tetragonal ordered In0.8Ga0.2P0.8As0.2 [I-4m2, tetragonal] was studied in HSE06, where its calculated widest gap in the density of states around EF equals 1.214 eV and its calculated highest occupied to lowest unoccupied eigenvalue gap equals 1.214 eV.
Within HISS, Pd substituting for Ta in M-YTaO4 [C2/c] (1 in 4) is found to have a calculated widest gap in the density of states around EF of 2.026 eV, a calculated highest occupied to lowest unoccupied eigenvalue gap of 1.471 eV, a M_tot per cell of 1 μ_B and a highest spin magnetic moment among all atomic sites of 0.300 μ_B. In the lab, undoped YTaO4 (C2/c) shows a band gap of 5.0 eV (transmittance).
Within r²SCAN+rVV10, the V_Zn⁰ defect in orthorhombic CsKZnSn [Ama2, orthorhombic] (32-atom cell) is found to have a calculated widest gap in the density of states around EF of 0.328 eV and a calculated highest occupied to lowest unoccupied eigenvalue gap of 0.328 eV.
Within rVV10, the Pd_Mo defect in trigonal zirconium(IV) molybdate (ZrMo2O8) [P-3m1, trigonal] (25% Pd) (remark: doubtful: it relaxed to a cell whose proportions differ from the given one's by over 8%) is found to have a calculated widest gap in the density of states around EF of 1.374 eV and a calculated highest occupied to lowest unoccupied eigenvalue gap of 0.356 eV.
Within r²SCANh, MgZn2O3 [Pm] is found to have a calculated widest gap in the density of states around EF of 2.791 eV and a calculated highest occupied to lowest unoccupied eigenvalue gap of 2.791 eV. When MgZn2O3 (alloy, P63mc) is measured, the band gap is 3.99 eV (film, optical transmission).
trigonal ordered Hf0.8Zr0.2S1.8Se0.2 [P3m1, trigonal] was studied in DD-RSH-CAM, where its calculated widest gap in the density of states around EF equals 1.440 eV and its calculated highest occupied to lowest unoccupied eigenvalue gap equals 1.440 eV.
Within LDA, a neutral Ge-on-Ti antisite in TiGe3O8 [P2/m] (48-atom cell) is found to have a calculated widest gap in the density of states around EF of 1.496 eV and a calculated highest occupied to lowest unoccupied eigenvalue gap of 1.496 eV.
The Be_Zn defect in wurtzite zinc(II) oxide [P6_3mc, hexagonal] (1 in 18) was studied in optPBE-vdW, where its calculated widest gap in the density of states around EF equals 0.967 eV and its calculated highest occupied to lowest unoccupied eigenvalue gap equals 0.967 eV. Experimentally, undoped ZnO (wurtzite, P63mc) has a band gap of 3.37 eV (bulk).
Gd substituting for Ca in CaSnO3 [R-3] (12.5% Gd) was studied in PBEsol, where its calculated widest gap in the density of states around EF equals 2.839 eV and its calculated highest occupied to lowest unoccupied eigenvalue gap equals 0.000 eV. Measurements on undoped CaSnO3 (R-3) find a band gap of 4.4 eV (powder, optical absorption).
Ge2Si [P1] was studied in rev-vdW-DF2, where its calculated widest gap in the density of states around EF equals 0.235 eV and its calculated highest occupied to lowest unoccupied eigenvalue gap equals 0.235 eV.
tetragonal Al2S2Se [I4_1md, tetragonal] was studied in LDA, where its calculated widest gap in the density of states around EF equals 2.728 eV and its calculated highest occupied to lowest unoccupied eigenvalue gap equals 2.728 eV.
triclinic V4O9N [P1, triclinic] (close pair) was studied in OFR2, where its calculated widest gap in the density of states around EF equals 1.207 eV and its calculated highest occupied to lowest unoccupied eigenvalue gap equals 1.207 eV.